PbGe2SSe2 (No. 44), P = 4 GPa by GGA-PBEsol => mean atomic volume 21.8 Å3/atom
SrPb2Te3 (No. 164), using the SrSn2Te3 cell parameters by HSE12 => second-order elastic constant C13 38.39 GPa, second-order elastic constant C33 69.38 GPa, second-order elastic constant C44 42.82 GPa, ν (Hill average) 0.270, longitudinal wave speed cL in a polycrystal 3.398 km/s, vt (polycrystal) 1.909 km/s
ZnGa2S2TeSe (No. 1) by LDA => computed minimum direct band gap 1.333 eV
Cs2ScI5 (No. 123), ε_[001] = +1.5%, uniaxial by r²SCAN (remark: doubtful) => electron effective mass 2.74 m_e
VNi7 (Fm-3m) by LDA => density of states N(E) averaged over approximately EF ± 0.2 eV 1.414 states/eV per atom, spin polarization near EF -21.96 %, largest on-site spin moment 0.333 Bohr magnetons
IrSn (No. 221) by MACE-MPA-0 (machine-learned potential) => mean atomic volume 17.7 Å3/atom; vs experiment: IrSn (P63/mmc): volume 19.05 Å³/atom (diffraction)
MnFeZrGe2 (No. 119), (110) biaxial strain, ε = +2% by PBEsol+DMFT => max. long-lived d moment (PM state) 2.694 Bohr magnetons, instantaneous d-shell moment (maximum over sites) 3.041 Bohr magnetons
Mg2ZnSb2 (Ibam) by PET-OMat-S (machine-learned potential) => compression modulus 44 GPa
Al3Cu3SeS5 (P31m) by r²SCAN+D3(BJ) (remark: doubtful: it includes the strain energy of another functional's geometry) => formation energy from the elements -0.85 eV atom⁻¹
RbIn2TiCl6 (No. 146), (0001) biaxial strain, ε = -0.75% by GGA-PBEsol => lattice constant a 7.442 Å, c 19.01 Å, density ρ 3.145 g/cm^3, average nearest-neighbour interatomic distance 2.612 Å, shortest In–neighbor distance in the first coordination shell 3.037 Å, first-shell In bond distance (max.) 3.166 Å
Cu2PbSeTe2 (No. 36) by LDA => density of states N(E) averaged over approximately EF ± 0.4 eV 0.670 states/eV per atom
MnOs6Ga6 (Immm) by r²SCAN => formation energy from the elements 0.18 eV atom⁻¹
ordered Ba0.5Sr0.5Nb2O6 (No. 10), +2.4% (100) biaxial strain, out-of-plane dimension fixed by r²SCAN (remark: doubtful) => direction-averaged hole mass mh (harmonic mean) 1.854 m_e
Ca3Au2Hg2Sb4 (No. 164) by GGA-PBEsol => computed energy band gap 0.00 eV
C11H12FIN4O3 (No. 1) by TASK => direction-averaged hole mass mh (harmonic mean) 2.584 m_e
LaFe2Sn (No. 194) by PBEsol+SOC => density of states N(E) averaged over approximately EF ± 0.2 eV 0.971 states/eV per atom, largest on-site spin moment 1.845 Bohr magnetons, maximum absolute site-resolved orbital moment m_orb 0.053 Bohr magnetons
Ti4RuAu (No. 123), ε_[001] = +2.4%, uniaxial by r²SCAN => density of states N(E) averaged over approximately EF ± 0.2 eV 0.527 states/eV per atom, stress along the uniaxial loading direction (positive for tension) 3.042 GPa
PtZn2Ag2 (No. 8) by PET-OMAD-S (machine-learned potential) => lowest Γ-point phonon frequency excluding acoustic modes (imaginary reported as negative) 91.46 cm⁻¹
LiNaBi2Te4 (Imma), Imma order with 62% unlike pairs by SevenNet-l3i5 (machine-learned potential) => formation energy from the elements -0.48 eV atom⁻¹
SiSbTe3 (No. 8), Cm ordering, 63% unlike pairs by OFR2 (remark: doubtful: it includes the strain energy of another functional's geometry) => formation energy from the elements -0.01 eV atom⁻¹
BaMgZn2 (No. 160), ε_[0001] = -1%, uniaxial by r²SCAN => average lateral strain 0.145 %
NiCo6Pt (No. 187) by r²SCAN+rVV10 => mean atomic volume 11.3 Å3/atom
ZrIr7 (No. 225), ε_[110] = -1%, uniaxial by GFN1-xTB (tight binding) => strain energy Es 1.281 meV/atom, stress along the uniaxial loading direction (positive for tension) -2.747 GPa
2H beta-CuCNS, strained +3.38% in shear between [0001] and [11-20] by PBEsol+D3(BJ) => electron effective mass 0.83 m_e